Calculations on HgTe (F-43m) with PET-OMat-S (machine-learned potential) yield a volume per atom of 37.1 A^3/atom. Experiment gives it a volume of 34.01 Å³/atom (diffraction).
Calculations on ScZnAlO4 (R3m) with PBEsol yield a volume per atom of 10.8 A^3/atom.
With MACE-MPA-0 (machine-learned potential), we obtain for MgCuGaAl3O8 (R3m) a volume per atom of 10.0 A^3/atom.
Calculations on DyY (Pm-3m) with PET-OMat-S (machine-learned potential) (remark: not the ground state) yield a volume per atom of 32.2 A^3/atom.
With PET-OMAD-S+D3(BJ) (machine-learned potential), we obtain for CuPt-ordered InGaSb2 (R3m) (pressure: 2 GPa) a volume per atom of 29.3 A^3/atom.
With PBEsol, we obtain for CdZn3O4 (R3m) (-0.75% biaxial strain in the (0001) plane) a volume per atom of 12.7 A^3/atom.
With PBE, we obtain for GaSc2In2N5 (R3m) a volume per atom of 11.8 A^3/atom.
Calculations on YTaO4 (Cmmm) with SevenNet-l3i5 (machine-learned potential) yield a volume per atom of 13.7 A^3/atom. Measurements on YTaO4 (P2/c) find a volume of 12.21 Å³/atom (diffraction).
With PBE, we obtain for α-Si3N4 (P31c) a volume per atom of 10.7 A^3/atom. In experiments on Si3N4 (P31c), the volume is 10.49 Å³/atom (diffraction).
With MACE-MPA-0 (machine-learned potential), we obtain for LiCaCu4 (Cmmm) (ε_biax = +1% in the (100) plane) a volume per atom of 16.3 A^3/atom.
Calculations on IrMn (P4/mmm) (-1.5% [110] uniaxial strain) with MACE-MPA-0 (machine-learned potential) yield a volume per atom of 13.5 A^3/atom. In the lab, unstrained IrMn (P4/mmm) shows a volume of 13.53 Å³/atom (diffraction).
With PBE, we obtain for ScGa2AlO6 (Cm) a volume per atom of 10.8 A^3/atom.